Computed values

[TPSS] Ta2WMo2C5 (P3m1, no. 156): electronic DOS in a window of about ±0.2 eV centered on the Fermi energy = 0.403 states/eV per atom
[PBEsol] InGaSe3 (R32, no. 155), constrained to the InGaS3 lattice (remark: doubtful: the gap is so narrow that the bands may be crossed or inverted): calculated energy band gap = 0.07 eV
[PBE+D3(BJ)] MoSeTe (R3m, no. 160), [1-100], [0001] shear strain component = +4.5%: average nearest-neighbor distance = 2.588 Å, shortest Mo nearest-neighbour distance = 2.529 Å, longest Mo bond length in the first coordination shell = 2.719 Å
[PET-OMat-S (machine-learned potential)] ScGa2Al2N5 (C2/m): average volume per atom = 9.6 Å3/atom
[PBEsol] MnAl2Te4 (Fmm2, no. 42), ε_biax = -1.6% in the (001) plane (remark: doubtful): hole effective mass m_h* harmonically averaged over directions = 0.338 mₑ
[PBE] Fe2Co4InSi (R-3m, no. 166): net spin moment = 1.34 μB/atom
[MACE-MPA-0 (machine-learned potential)] CoRh4Al5 (P4/m): average volume per atom = 13.2 Å3/atom
[MACE-MPA-0 (machine-learned potential)] titanium dioxide(B): average volume per atom = 12.3 Å3/atom; vs expt.: TiO2 (P42/mnm): volume = 10.41 Å³/atom (diffraction)
[PBEsol] InAl3O6 (R-3): low-frequency dielectric constant = 10.5
[revPBE] wurtzite SiGe (P63mc): formation enthalpy = 0.05 eV per atom
[PBE] NbWMo2S8 (Pmm2, no. 25): electronic DOS in a window of about ±0.4 eV centered on the Fermi energy = 0.228 states/eV per atom
[PET-MAD-S 1.6+D3(BJ) (machine-learned potential)] SnZrSSe3 (P3m1, no. 156): formation enthalpy = -1.08 eV per atom
[PBE+D3] 2H-copper aluminum oxide: average volume per atom = 10.1 Å3/atom; vs expt.: volume = 9.99 Å³/atom (diffraction)
[PET-OMAD-S (machine-learned potential)] ordered HgS0.75Se0.25 (Pm, no. 6): formation enthalpy = -0.19 eV per atom
[PET-OMAD-S (machine-learned potential)] La4AgAlSn2 (C2/m, no. 12): formation enthalpy = -0.62 eV per atom
[PBE] VCoNiSi (I-4m2), at 16 GPa (remark: doubtful): electronic DOS in a window of about ±0.2 eV centered on the Fermi energy = 0.647 states/eV per atom
[r2SCAN] Ag3In3Bi2 (Pm), +1% biaxial strain in the (001) plane: electronic DOS in a window of about ±0.2 eV centered on the Fermi energy = 0.375 states/eV per atom, energy relative to the unstrained structure = 0.390 meV/atom, direction-averaged in-plane stress σ_ip (positive for tension) = 0.178 GPa
[LDA] calcite-type gallium borate, (10-10)-plane biaxial strain: +3%, cell clamped out of plane (remark: doubtful): hole effective mass m_h* harmonically averaged over directions = 1.678 mₑ
[rVV10] PtCdSb3 (I4mm): average volume per atom = 26.0 Å3/atom
[r2SCAN] HfTaNb4N6 (Pm): average volume per atom = 10.8 Å3/atom
[PBE+U] Co2SnWO7 (Cm, no. 8): net spin moment = 0.55 μB/atom
[PBEsol] La2FeAlO6 (P4/mmm, no. 123): lattice parameter along the a axis = 3.777 Å, c lattice constant = 7.614 Å, ρ_calc = 6.981 g/cm3, average nearest-neighbor distance = 2.041 Å, shortest Al nearest-neighbour distance = 1.876 Å, longest Al bond length in the first coordination shell = 1.888 Å
[PET-OMat-S (machine-learned potential)] YCd4PO4 (P4/mmm, no. 123): Voigt–Reuss–Hill shear modulus = 32.50 GPa, modulus of elasticity (Hill average) = 86.58 GPa, second-order elastic constant C11 = 149.4 GPa, second-order elastic constant C12 = 84.25 GPa, second-order elastic constant C13 = 48.06 GPa, second-order elastic constant C33 = 125.9 GPa
[PBE] BaSrCoNiO5 (Pmmm), -4.5% biaxial strain in the (100) plane, other dimensions held: average nearest-neighbor distance = 2.024 Å, shortest Sr nearest-neighbour distance = 2.632 Å, longest Sr bond length in the first coordination shell = 2.664 Å
[PBE] Dy4Fe6RhGe6 (Im-3m, no. 229): lattice parameter along the a axis = 8.207 Å
[PBEsol] Ti4In2CO (P-3m1, no. 164), ε_biax = -0.5% in the (0001) plane: electronic DOS in a window of about ±0.2 eV centered on the Fermi energy = 0.534 states/eV per atom, energy relative to the unstrained structure = 0.668 meV/atom, direction-averaged in-plane stress σ_ip (positive for tension) = -1.292 GPa
[PBE] rock salt scandium nitride (Fm-3m, no. 225), (001)-plane biaxial strain: -2.25%, cell clamped out of plane (remark: without LO-TO splitting): highest phonon wavenumber at q = 0 (without LO–TO splitting) = 359 cm-1; vs expt.: ScN (Fm-3m): highest zone-centre phonon = 340.7 cm⁻¹ (film, spectroscopic ellipsometry)
[PBEsol] In3PAs2 (P3m1), P3m1 order with 33% unlike pairs: average volume per atom = 27.2 Å3/atom
[LDA] Y2ScAlO6 (P-6m2, no. 187), ε_biax = +0.5% in the (0001) plane: energy relative to the unstrained structure = 0.536 meV/atom, direction-averaged in-plane stress σ_ip (positive for tension) = 1.390 GPa
[PBEsol] NiAs-type MoN (P63/mmc), -3% uniaxial strain along [0001]: average volume per atom = 9.7 Å3/atom; vs expt.: unstrained MoN (P63mc): volume = 10.01 Å³/atom (diffraction)
[Stillinger-Weber (force field)] Cd5SSe2Te2 (R3m, no. 160), ε_biax = -4.5% in the (0001) plane: average volume per atom = 27.7 Å3/atom
[PET-MAD-S 1.6 (machine-learned potential)] hexagonal silver oxide, ε_biax = +1.5% in the (0001) plane (remark: without LO-TO splitting): highest phonon wavenumber at q = 0 (without LO–TO splitting) = 315 cm-1; vs expt.: unstrained Ag2O (Pn-3m): highest zone-centre phonon = 540 cm⁻¹ (powder, 300 K, far-infrared absorption)